DFT results

At the r²SCAN+U level, cubic Ba2YFeO6 [Fm-3m] shows a net moment of 0.00 μB per atom.

At the r²SCAN+U level, KMn(CO3)F [P-6c2] shows a net moment of 0.00 μB per atom.

According to r²SCAN, rutile CrO2 [P42/mnm] has a net moment of 0.67 μB per atom. Experimentally, CrO2 (P42/mnm) has a saturation moment per atom of 0.667 μB (rutile).

According to r²SCAN, LaIr2O6 [P-31m] has a net moment of 0.00 μB per atom.

According to r²SCAN, orthorhombic Rb2Co3S4 [Ibam] has a net moment of 0.00 μB per atom.

At the r²SCAN+U level, Ba2FeScO5 [P21/m] shows a net moment of 0.00 μB per atom.

At the r²SCAN level, orthorhombic Cu3ScO6 [Cmmm] shows a net moment of 0.00 μB per atom.

According to r²SCAN, monoclinic CoMo2S4 [C2/c] has a net moment of 0.00 μB per atom.

At the r²SCAN level, hexagonal Gd2O3 [P-3m1] shows a net moment of 0.00 μB per atom.

According to r²SCAN+U, Ca3Ni2O7 [Cmc21] has a net moment of 0.00 μB per atom.

According to r²SCAN+U, Fe2P2O7 [P21/c] has a net moment of 0.00 μB per atom.

According to r²SCAN+U, NiInGaF6 [P312] has a net moment of 0.22 μB per atom.

At the r²SCAN level, monoclinic BiIrO4 [P21/c] shows a net moment of 0.00 μB per atom.

At the r²SCAN level, Sr2CaPtO6 [P21/c] shows a net moment of 0.20 μB per atom.

According to r²SCAN+U, triclinic Fe3F8·2H2O [P-1] has a net moment of 0.24 μB per atom.

At the r²SCAN level, monoclinic Ba3CuRu2O9 [P21/m] shows a net moment of 0.00 μB per atom.

According to r²SCAN, monoclinic KGdPdO3 [C2/m] has a net moment of 0.00 μB per atom.

According to r²SCAN, FeGa2Se4 [I-4] has a net moment of 0.00 μB per atom.

According to r²SCAN+U, triclinic SrVF6 [P-1] has a net moment of 0.12 μB per atom.

According to r²SCAN, rhombohedral AgCrSe2 [R3m] has a net moment of 0.75 μB per atom. As measured, it has a saturation moment per atom of 0.7 μB (hexagonal delafossite-type, polar R3m, single crystal, in a saturating field, pulsed-field magnetization).

According to r²SCAN+U, tetragonal LuCrO4 [I4122] has a net moment of 0.17 μB per atom.

According to r²SCAN+U+rVV10, tetragonal FeMoO4Cl [P4/nmm] has a net moment of 0.00 μB per atom.

According to r²SCAN+U, cubic ZnCoFe4O8 [F-43m] has a net moment of 1.21 μB per atom. Experiment gives Co0.5Zn0.5Fe2O4 (alloy, Fd-3m) a saturation moment per atom of 0.8286 μB (nanostructure, 4 K, VSM to 10 T).

According to r²SCAN+U, orthorhombic MgGaVO4 [Imma] has a net moment of 0.00 μB per atom.

At the r²SCAN level, monoclinic AlRuO4 [P21/c] shows a net moment of 0.00 μB per atom.

According to r²SCAN+U, monoclinic BaMoF7 [P21/m] has a net moment of 0.11 μB per atom.

At the r²SCAN level, orthorhombic Y3RuO7 [C2221] shows a net moment of 0.00 μB per atom.

According to r²SCAN+U, cubic Y2Fe2O7 [Fd-3m] has a net moment of 0.73 μB per atom.

At the r²SCAN+U level, cubic Mn(NO3)2 [Pa-3] shows a net moment of 0.00 μB per atom.

According to r²SCAN, tetragonal Sr2Cu3O4Cl2 [I4/mmm] has a net moment of 0.09 μB per atom.

At the r²SCAN level, green phase BaY2CuO5 shows a net moment of 0.00 μB per atom.

At the r²SCAN+U level, Ti4O3F9 [C2] shows a net moment of 0.06 μB per atom.